Formula; Space group; Case; Method; Remark; Result; measured
Ag2GaS3; Cc; -; r²SCAN-L; doubtful: it includes the strain energy of another functional's geometry; formation energy -0.38 eV per atom; -
Ti5Nb3C4; Cm; neutral carbon monovacancy (site 3 of 3), 24-atom cell, from the pure elements; PBEsol; -; formation energy 2.68 eV; -
Au2ZnAt4; P-42m; mercury at the zinc position, 1 in 4; PBE0; -; "calculated widest gap near the Fermi level 1.604 eV; calculated gap between filled and empty levels 1.604 eV"; -
RuNi2Al3; P-3m1; neutral aluminum monovacancy (next to 5 Ni and 3 Ru), 36-atom cell, from the pure elements; PBEsol; -; formation energy 2.78 eV; -
CoRh3As4S4; R3; -; HLE17; -; mean electron effective mass 0.52 electron masses; -
LaNiBi(110); F-43m; 4.7 Å film; HSE06; doubtful: it includes the strain energy of another functional's geometry; surface energy 0.83 J/m²; -
Rb2PdAgF6; I4/mmm; neutral Ag interstitial, 30-atom cell; PBEsol; -; density of states within about 0.4 eV of the Fermi level 0.190 states/eV per atom; -
Nb5SnGe2; Fmmm; tantalum at the niobium position (site 2 of 3), 1 in 20; r²SCAN; -; "lattice constant a 9.635 Å; lattice constant b 9.645 Å; lattice constant c 12.15 Å; mean distance from the doped site to its 11 nearest neighbours 2.974 Å; change in volume per atom -0.099 %"; -
RhPt8Pd2(001); C2/m; 5.9 Å film; r²SCAN; -; surface energy 1.95 J/m²; -
Sr2ZnPBi(010); P21/m; 8.9 Å film; N12; -; ionization potential 3.65 eV; -
chalcopyrite AgAlTe2; -; germanium at the tellurium position, 1 in 16; HSE06; -; "calculated widest gap near the Fermi level 1.098 eV; calculated gap between filled and empty levels 0.949 eV"; undoped AgAlTe2 (chalcopyrite, I-42d): band gap = 2.27 eV (direct)
ordered Hf0.5Zr0.5Cu3; R-3; -; r²SCAN; -; density of states within about 0.2 eV of the Fermi level 0.632 states/eV per atom; -
KNCO(11-20); R3m; 10.4 Å film; r²SCAN; -; ionization potential 5.73 eV; -
MgCoZn12; C2/m; -; HSE06; -; density of states within about 0.4 eV of the Fermi level 0.206 states/eV per atom; -
MoPt2SiGe2; Pmc21; -; r²SCAN; -; formation energy -0.47 eV per atom; -
MgCdZn2O4; I-42m; neutral Zn-on-Cd antisite, 32-atom cell; GW (G₀W₀@r²SCAN); -; "calculated widest gap near the Fermi level 2.465 eV; calculated gap between filled and empty levels 2.465 eV"; -
trigonal Li2ZrF6(11-20); -; 7.5 Å film; r²SCAN; -; ionization potential 8.02 eV; -
Ni4Zn(10-11); R-3m; 8.6 Å film; HISS; doubtful: it includes the strain energy of another functional's geometry; surface energy 0.84 J/m²; -
Ga3AlN2As2(010); Cm; 8.9 Å film; HSE06; -; ionization potential 4.99 eV; -
CdSnBi2; I-42d; neutral tin on the cadmium site, 32-atom cell; HSE06; -; density of states within about 0.4 eV of the Fermi level 0.184 states/eV per atom; -
RuNi2Ga3; P4/mmm; -; LDA; -; density of states within about 0.4 eV of the Fermi level 0.449 states/eV per atom; -
Ag2Cu2In(10-11); R-3m; 5.0 Å film; r²SCAN; -; density of states within about 0.2 eV of the Fermi level 0.345 states/eV per atom; -
Pd5Se4(010); P21/c; 9.2 Å film; vdW-DF2; doubtful: it includes the strain energy of another functional's geometry; surface energy 0.78 J/m²; -
TaSn3SSe7; Pm; 2D sheet, 1 layer; MACE-MPA-0 (machine-learned potential); doubtful: it includes the strain energy of another functional's geometry; formation energy -0.46 eV per atom; -
La2OSeF2; R-3m; bismuth at the selenium position, 16.7% Bi; optPBE-vdW; doubtful: the moment doesn't fit the electron count, so bands are partly filled on this k-mesh; "net spin moment of the cell 0.887 μB; largest spin moment on one atom 0.281 μB"; -
3R-WS2; -; 2D sheet, 1 layer; HSE06+D3(BJ); -; ionization potential 6.09 eV; WS2 (R3m): ionisation energy = 5.74 eV (film, 1 layer)
PtTe5; -; thin (100)-oriented layer, about 10 Å thick, with Se for the outermost Te; mTASK; -; density of states within about 0.2 eV of the Fermi level 0.406 states/eV per atom; -
Mn2Fe3Pt2Ni3(110); P4mm; 5.5 Å film; HSEsol; not the ground state; work function 4.56 eV; -
InBi; P4/nmm; lutetium at the indium position, 12.5% Lu; HSE06; -; density of states within about 0.4 eV of the Fermi level 0.285 states/eV per atom; -
Sc2MnRh3(11-20); P-3m1; 8.8 Å film; HSE06; -; work function 3.97 eV; -
TiPt7; C2/m; tantalum at the titanium position, 1 in 4; r²SCAN; -; density of states within about 0.4 eV of the Fermi level 0.780 states/eV per atom; -
L12 Fe3Ge(311); -; 6.5 Å film; EV93; -; net magnetic moment 1.76 μB per atom; -